Simulation summary

Measurements on BaTiO3 (P4mm) find a band gap of 3.2 eV (undoped). Calculations on orthorhombic BaTiO₃ (space group Amm2, #38) (+3% uniaxial deformation along [010]) with GGA-PBEsol yield a calculated band gap of 2.3 eV.
Calculations on cubic LaB₆ (space group Pm3̄m, #221) (+1.5% [001] uniaxial strain, lateral dimensions fixed) with PBEsol+D3(BJ) yield a calculated band gap of 0.0 eV.
Calculations on GeBiInTe4 (space group P2) with GGA-PBEsol yield a calculated band gap of 0.0 eV.
With GGA-PBE, we obtain for cubic MgPt (space group P2₁3, #198) ((001) biaxial strain, ε = -1%) a calculated band gap of 0.0 eV.
Calculations on orthorhombic Ga₂AlAs₃ (space group Imm2, #44) with B3LYP yield a calculated band gap of 2.0 eV.
With GGA-PBE, we obtain for orthorhombic CrTiZrN₃ (space group Imm2, #44) ((001) biaxial strain, ε = -0.5%) a calculated band gap of 0.0 eV.
With DFT-LDA, we obtain for rhombohedral Sn₂Ge₅Si (space group R3m, #160) ((0001) biaxial strain, ε = -2%) a calculated band gap of 0.0 eV.
Calculations on tetragonal BaPbTi₂O₆ (space group I4mm, #107) with DFT-LDA yield a calculated band gap of 1.9 eV.
With GFN1-xTB (tight binding), we obtain for monoclinic W₂Mo₂SSe₇ (space group Pm, #6) ((001) biaxial strain, ε = +4.5%) a calculated band gap of 0.5 eV.
Calculations on HfZr3O8 (space group P-42m) (+1% biaxial strain in the (001) plane) with HSE06@PBE yield a calculated band gap of 6.0 eV.
With PBE0, we obtain for LiAgS2 (space group Pnnm) (+1.5% uniaxial strain along [001]) a calculated band gap of 1.6 eV.
Experimentally, Sb2SeTe2 (alloy, R-3m) has a band gap of 0.38 eV (4.2 K, infrared transmission). Calculations on Sb2SeTe2 (space group Cm) with DFT-LDA yield a calculated band gap of 0.0 eV.
Calculations on rhombohedral CsNaF₂ (space group R3̄m, #166) ((0001) biaxial strain, ε = +0.5%) with HSE06@PBE yield a calculated band gap of 7.5 eV.
Calculations on cubic TiGe (space group F4̄3m, #216) with r2SCAN+rVV10 yield a calculated band gap of 0.4 eV.
Calculations on trigonal W₂Mo₂Se₇Te (space group P3m1, #156) ((0001) in-plane biaxial strain of +3%, no out-of-plane cell relaxation) with PBE+D3(BJ) yield a calculated band gap of 0.5 eV.
With rev-vdW-DF2, we obtain for orthorhombic Al₂B₄N₃Sb₃ (space group Amm2, #38) (remark: doubtful: it relaxed to a cell whose proportions differ from the given one's by over 8%) a calculated band gap of 0.0 eV.